formula	symmetry	functional	V/N [A^3/atom]	experimental value
CaCdMo2O8	I-4	DFT-PBEsol	12.5	-
monoclinic zinc metasilicate	C2/m, No. 12	PBE+D3(BJ)	10.6	ZnSiO3 (C2/c): volume = 11.05 Å³/atom (diffraction)